First-principles data

When NaIn5Te8 (I-4m2) (temperature: 300) is calculated with Boltzmann equation in PET-MAD, on a structure that the potential relaxed and DFT didn't, the MLIP-BTE ⟨κ_lat⟩ at 300 K is 0.84 W/(m K), the lattice thermal conductivity along the most conductive direction at 300 K from the Boltzmann transport equation with a machine-learned potential is 0.95 W/(m K), the LTC in the most thermally resistive direction at 300 K from the phonon Boltzmann equation with MLIP force constants is 0.60 W/(m K), the lattice thermal conductivity anisotropy ratio κ_max/κ_min at 300 K (BTE, machine-learned potential) is 1.58, the isotopically pure mean κL at 300 K (MLIP, BTE) is 0.84 W/(m K) and the average phonon linewidth-to-frequency ratio at 300 K from the Boltzmann transport equation with a machine-learned interatomic potential is 2.36 %.

We ran Boltzmann equation in PET-MAD, on a structure that the potential relaxed and DFT didn't on ScBiCa2Ge2O9 (P21/c, monoclinic) (temperature: 300) and found that its MLIP-BTE ⟨κ_lat⟩ at 300 K is 1.21 W/(m K), its lattice thermal conductivity along the most conductive direction at 300 K from the Boltzmann transport equation with a machine-learned potential is 1.23 W/(m K), its LTC in the most thermally resistive direction at 300 K from the phonon Boltzmann equation with MLIP force constants is 1.18 W/(m K), its lattice thermal conductivity anisotropy ratio κ_max/κ_min at 300 K (BTE, machine-learned potential) is 1.04, its isotopically pure mean κL at 300 K (MLIP, BTE) is 1.21 W/(m K) and its average phonon linewidth-to-frequency ratio at 300 K from the Boltzmann transport equation with a machine-learned interatomic potential is 4.49 %.

When K2CdZn2GeTe6 (C2/c) (temperature: 300) is calculated with Boltzmann equation in PET-MAD, on a structure that the potential relaxed and DFT didn't, the MLIP-BTE ⟨κ_lat⟩ at 300 K is 0.28 W/(m K), the lattice thermal conductivity along the most conductive direction at 300 K from the Boltzmann transport equation with a machine-learned potential is 0.37 W/(m K), the LTC in the most thermally resistive direction at 300 K from the phonon Boltzmann equation with MLIP force constants is 0.18 W/(m K), the lattice thermal conductivity anisotropy ratio κ_max/κ_min at 300 K (BTE, machine-learned potential) is 2.04, the isotopically pure mean κL at 300 K (MLIP, BTE) is 0.28 W/(m K) and the average phonon linewidth-to-frequency ratio at 300 K from the Boltzmann transport equation with a machine-learned interatomic potential is 6.10 %.

We ran Boltzmann equation in PET-MAD, on a structure that the potential relaxed and DFT didn't on GeO2 (Pnma, orthorhombic) (temperature: 300) and found that its MLIP-BTE ⟨κ_lat⟩ at 300 K is 26.00 W/(m K), its lattice thermal conductivity along the most conductive direction at 300 K from the Boltzmann transport equation with a machine-learned potential is 41.69 W/(m K), its LTC in the most thermally resistive direction at 300 K from the phonon Boltzmann equation with MLIP force constants is 15.25 W/(m K), its lattice thermal conductivity anisotropy ratio κ_max/κ_min at 300 K (BTE, machine-learned potential) is 2.73, its isotopically pure mean κL at 300 K (MLIP, BTE) is 27.18 W/(m K) and its average phonon linewidth-to-frequency ratio at 300 K from the Boltzmann transport equation with a machine-learned interatomic potential is 0.90 %. Experiment gives GeO2 (P42/mnm) a thermal conductivity of 52.9 W/(m K) (film, 1100 nm, along c, 300 K, time-domain thermoreflectance).

When Mo3OsMgO8 (P63mc, hexagonal) (temperature: 300) is calculated with Boltzmann equation in PET-MAD, on a structure that the potential relaxed and DFT didn't, the MLIP-BTE ⟨κ_lat⟩ at 300 K is 8.16 W/(m K), the lattice thermal conductivity along the most conductive direction at 300 K from the Boltzmann transport equation with a machine-learned potential is 10.03 W/(m K), the LTC in the most thermally resistive direction at 300 K from the phonon Boltzmann equation with MLIP force constants is 4.41 W/(m K), the lattice thermal conductivity anisotropy ratio κ_max/κ_min at 300 K (BTE, machine-learned potential) is 2.27, the isotopically pure mean κL at 300 K (MLIP, BTE) is 8.34 W/(m K) and the average phonon linewidth-to-frequency ratio at 300 K from the Boltzmann transport equation with a machine-learned interatomic potential is 1.11 %.

We ran Boltzmann equation in PET-MAD, on a structure that the potential relaxed and DFT didn't on Co2CaO4 (P21/m, monoclinic) (temperature: 300) and found that its MLIP-BTE ⟨κ_lat⟩ at 300 K is 27.02 W/(m K), its lattice thermal conductivity along the most conductive direction at 300 K from the Boltzmann transport equation with a machine-learned potential is 35.50 W/(m K), its LTC in the most thermally resistive direction at 300 K from the phonon Boltzmann equation with MLIP force constants is 13.36 W/(m K), its lattice thermal conductivity anisotropy ratio κ_max/κ_min at 300 K (BTE, machine-learned potential) is 2.66, its isotopically pure mean κL at 300 K (MLIP, BTE) is 27.42 W/(m K) and its average phonon linewidth-to-frequency ratio at 300 K from the Boltzmann transport equation with a machine-learned interatomic potential is 0.50 %.

We ran Boltzmann equation in PET-MAD, on a structure that the potential relaxed and DFT didn't on Sn2AlNaSb4 (I-4, tetragonal) (temperature: 300) and found that its MLIP-BTE ⟨κ_lat⟩ at 300 K is 1.79 W/(m K), its lattice thermal conductivity along the most conductive direction at 300 K from the Boltzmann transport equation with a machine-learned potential is 1.82 W/(m K), its LTC in the most thermally resistive direction at 300 K from the phonon Boltzmann equation with MLIP force constants is 1.74 W/(m K), its lattice thermal conductivity anisotropy ratio κ_max/κ_min at 300 K (BTE, machine-learned potential) is 1.04, its isotopically pure mean κL at 300 K (MLIP, BTE) is 1.80 W/(m K) and its average phonon linewidth-to-frequency ratio at 300 K from the Boltzmann transport equation with a machine-learned interatomic potential is 2.04 %.

We ran Boltzmann equation in PET-MAD, on a structure that the potential relaxed and DFT didn't on Cu2Na4O3 (I41/a, tetragonal) (temperature: 300) and found that its MLIP-BTE ⟨κ_lat⟩ at 300 K is 1.81 W/(m K), its lattice thermal conductivity along the most conductive direction at 300 K from the Boltzmann transport equation with a machine-learned potential is 1.95 W/(m K), its LTC in the most thermally resistive direction at 300 K from the phonon Boltzmann equation with MLIP force constants is 1.54 W/(m K), its lattice thermal conductivity anisotropy ratio κ_max/κ_min at 300 K (BTE, machine-learned potential) is 1.27, its isotopically pure mean κL at 300 K (MLIP, BTE) is 1.81 W/(m K) and its average phonon linewidth-to-frequency ratio at 300 K from the Boltzmann transport equation with a machine-learned interatomic potential is 3.68 %.

When CuRb3O2 (P21/c, monoclinic) (temperature: 300) is calculated with Boltzmann equation in PET-MAD, on a structure that the potential relaxed and DFT didn't, the MLIP-BTE ⟨κ_lat⟩ at 300 K is 0.75 W/(m K), the lattice thermal conductivity along the most conductive direction at 300 K from the Boltzmann transport equation with a machine-learned potential is 0.81 W/(m K), the LTC in the most thermally resistive direction at 300 K from the phonon Boltzmann equation with MLIP force constants is 0.70 W/(m K), the lattice thermal conductivity anisotropy ratio κ_max/κ_min at 300 K (BTE, machine-learned potential) is 1.16, the isotopically pure mean κL at 300 K (MLIP, BTE) is 0.75 W/(m K) and the average phonon linewidth-to-frequency ratio at 300 K from the Boltzmann transport equation with a machine-learned interatomic potential is 7.80 %.

When PtSe (P42/mmc, tetragonal) (temperature: 300) is calculated with Boltzmann equation in PET-MAD, on a structure that the potential relaxed and DFT didn't, the MLIP-BTE ⟨κ_lat⟩ at 300 K is 38.91 W/(m K), the lattice thermal conductivity along the most conductive direction at 300 K from the Boltzmann transport equation with a machine-learned potential is 41.60 W/(m K), the LTC in the most thermally resistive direction at 300 K from the phonon Boltzmann equation with MLIP force constants is 33.54 W/(m K), the lattice thermal conductivity anisotropy ratio κ_max/κ_min at 300 K (BTE, machine-learned potential) is 1.24, the isotopically pure mean κL at 300 K (MLIP, BTE) is 40.07 W/(m K) and the average phonon linewidth-to-frequency ratio at 300 K from the Boltzmann transport equation with a machine-learned interatomic potential is 0.30 %.

We ran Boltzmann equation in PET-MAD, on a structure that the potential relaxed and DFT didn't on PtLiAsO5 (P-1, triclinic) (temperature: 300) and found that its MLIP-BTE ⟨κ_lat⟩ at 300 K is 24.67 W/(m K), its lattice thermal conductivity along the most conductive direction at 300 K from the Boltzmann transport equation with a machine-learned potential is 44.38 W/(m K), its LTC in the most thermally resistive direction at 300 K from the phonon Boltzmann equation with MLIP force constants is 3.55 W/(m K), its lattice thermal conductivity anisotropy ratio κ_max/κ_min at 300 K (BTE, machine-learned potential) is 12.50, its isotopically pure mean κL at 300 K (MLIP, BTE) is 24.81 W/(m K) and its average phonon linewidth-to-frequency ratio at 300 K from the Boltzmann transport equation with a machine-learned interatomic potential is 1.09 %.

We ran Boltzmann equation in PET-MAD, on a structure that the potential relaxed and DFT didn't on Cs2InAlTe4 (C2/c) (temperature: 300) and found that its MLIP-BTE ⟨κ_lat⟩ at 300 K is 0.28 W/(m K), its lattice thermal conductivity along the most conductive direction at 300 K from the Boltzmann transport equation with a machine-learned potential is 0.33 W/(m K), its LTC in the most thermally resistive direction at 300 K from the phonon Boltzmann equation with MLIP force constants is 0.21 W/(m K), its lattice thermal conductivity anisotropy ratio κ_max/κ_min at 300 K (BTE, machine-learned potential) is 1.59, its isotopically pure mean κL at 300 K (MLIP, BTE) is 0.28 W/(m K) and its average phonon linewidth-to-frequency ratio at 300 K from the Boltzmann transport equation with a machine-learned interatomic potential is 4.59 %.